Q: What does HSE06@PBE give for Li2TaNbO6 [C2/m]?
A: The computed E_gap is 5.76 eV.

Task: estimate the PBE+D3(BJ) result for periclase (magnesium monoxide) (+1.5% strain along [110], no Poisson relaxation).
Answer: effective mass of electrons 0.35 m_e

Task: estimate the DFT (PBEsol) result for WHfO4 [Cmmm, #65].
Answer: atomic volume 11.8 Å³/atom

Task: estimate the DFT (PBE) result for MgMn5S3Se3 [P3m1, #156] (ε_biax = -1.5% in the (10-10) plane).
Answer: max. atomic spin moment m_s 4.391 μ_B, E_strain 2.320 meV atom⁻¹ and average in-plane stress (tensile positive) -0.969 GPa

Task: estimate the rev-vdW-DF2 result for hydrogen bromide [I4mm, #107].
Answer: atomic volume 23.4 Å³/atom
In experiments on HBr (Cmc21), the volume is 23.36 Å³/atom (diffraction).

Q: What does DFT (PBEsol) give for ordered Zr0.5Ti0.5NbN2 [R3m, #160] (+2% equibiaxial strain in (0001), other strain components zero)?
A: The density of states within about 0.2 eV of the Fermi energy is 0.408 states/eV per atom, the E_strain is 16.75 meV atom⁻¹ and the average in-plane stress (tensile positive) is 12.43 GPa.

Q: What does PW91 give for ordered Ta0.5Nb0.5N [P-6, #174] (ε_biax = -3% in the (0001) plane)?
A: The density of states within about 0.4 eV of the Fermi energy is 0.125 states/eV per atom.

Q: What does DFT (PBE) give for ordered IrGe0.25Si0.75 [R3, #146] (remark: doubtful)?
A: The density of states within about 0.2 eV of the Fermi energy is 0.104 states/eV per atom.

Task: estimate the DFT (PBE) result for LiAuS [Fddd, #70].
Answer: longest Au–X distance (X = first-shell neighbor) 2.333 angstrom

Task: estimate the DFT (LDA) result for AgBiGe2P4 [I-4, #82].
Answer: density of states within about 0.2 eV of the Fermi energy 0.190 states/eV per atom

Task: estimate the DFT (PBEsol) result for ordered Sn0.2Si0.8 [C2/m, #12] (fixed GeSi4 cell).
Answer: mean NN distance 2.323 angstrom and ⟨d_NN⟩ (Sn site, 4-fold coordination) 2.539 angstrom

Q: What does rev-vdW-DF2 give for CuBiNCl [R3m, #160]?
A: The computed smallest valence-to-conduction band gap at the same k-point is 0.662 eV.

Task: estimate the DFT (PBEsol) result for MgSnGe2O7 [C2, #5] (fixed CdSnGe2O7 cell).
Answer: computed E_gap 2.17 eV

Task: estimate the DFT (PBE) result for a two-dimensional (2D) nanosheet of ordered Cd0.5Hg0.5Br2 (uniaxial strain ε_yy = +1.6%, y in-plane and ⊥ shortest lattice vector).
Answer: unit-cell edge length a 4.067 angstrom, b 7.226 angstrom, mean NN distance 2.829 angstrom, geometric thickness (center to center of the outermost atoms) 3.147 angstrom, shortest bond length from Br to its first coordination sphere 2.814 angstrom and longest Br–X distance (X = first-shell neighbor) 2.927 angstrom

Task: estimate the DFT (PBE) result for YNi9Ga4 [I4/mcm].
Answer: atomic volume 13.2 Å³/atom

Task: estimate the DFT (PBEsol) result for TlCd [Pmma] (on the lattice of MgCd).
Answer: mean NN distance 3.009 angstrom and ⟨d_NN⟩ (Tl site, 12-fold coordination) 3.080 angstrom

Q: What does DFT (PBE) give for ZnPbPSb [Pmm2, #25]?
A: The computed E_gap is 0.00 eV.

Q: What does rigid-ion Morse (force field) give for cubic barium zirconium oxide (uniaxial strain ε = +2.4% along [111]) (remark: without LO-TO splitting)?
A: The ω_max(Γ) is 806 cm^-1.
In the lab, unstrained BaZrO3 (cubic perovskite, Pm-3m) shows a highest zone-centre phonon of 520 cm⁻¹ (ceramic, IR spectroscopy).

Task: estimate the DFT (PBEsol) result for ZrTaC2 [P4/mmm, #123].
Answer: crystal density 10.49 g/cm^3 and mean NN distance 2.264 angstrom

Q: What does DFT (LDA) give for a two-dimensional (2D) nanosheet of ordered WS1.5Se0.5 (remark: doubtful)?
A: The effective mass of electrons is 0.43 m_e.

Q: What does HSE06@PBE give for BiInO3 [Pnma] (+3% biaxial strain in the (001) plane)?
A: The computed E_gap is 3.36 eV.

Q: What does CHGNet 0.3.0 (machine-learned potential) give for LiAuSn2 [P-3m1, #164]?
A: The atomic volume is 23.8 Å³/atom.

Task: estimate the PET-OMAD-S (machine-learned potential) result for ordered Ti2In0.5Al0.5C [P-6m2, #187] (ε_biax = -1.5% in the (0001) plane).
Answer: E_strain 6.291 meV atom⁻¹ and average in-plane stress (tensile positive) -4.828 GPa

Q: What does SevenNet-0 (machine-learned potential) give for ordered Ba0.5Sr0.5HfO3 [Amm2, #38] (ε_biax = +1% in the (001) plane)?
A: The E_strain is 2.833 meV atom⁻¹ and the average in-plane stress (tensile positive) is 3.082 GPa.

Q: What does DFT (PBEsol) give for CrTe [Fm-3m]?
A: The net magnetization is 1.97 μB/atom.
In experiments on CrTe (phase not stated), the saturation moment per atom is 1.15 μB (ferromagnetic state).

Task: estimate the HSE06@PBE result for ordered Mg0.5Cd0.5Te [P3m1, #156] (ε_biax = -1.5% in the (0001) plane).
Answer: computed E_gap 2.14 eV

Q: What does GLLB-SC give for a sheet of W3S5Se (+0.75% uniaxial strain along a shortest lattice vector) (remark: doubtful)?
A: The harmonic average of the effective mass of holes over crystal directions is 0.400 m_e.

Task: estimate the DFT (r2SCAN) result for ordered Ge0.5SiSn0.5C [Imm2, #44] (under an applied pressure of 3 GPa).
Answer: longest C–X distance (X = first-shell neighbor) 2.010 angstrom and volumetric change -2.213 %

Q: What does DFT (PBE) give for B2 MgPd?
A: The density of states within about 0.2 eV of the Fermi energy is 0.430 states/eV per atom.

Task: estimate the PET-OMat-S (machine-learned potential) result for MoCo2B4 [Immm, #71] (uniaxial strain ε = -3% along [001]).
Answer: E_strain 13.05 meV atom⁻¹ and σ_uniaxial (tensile > 0) -17.22 GPa

Q: What does vdW-DF-cx give for ordered Sc0.5Al0.5N [R-3m, #166] (ε_biax = +2% in the (11-20) plane)?
A: The computed E_gap is 0.82 eV.

Q: What does DFT (PBE) give for matlockite-type BaFCl [P4/nmm]?
A: The atomic volume is 24.0 Å³/atom.
When BaFCl (P4/nmm) is measured, the volume is 23.25 Å³/atom (diffraction).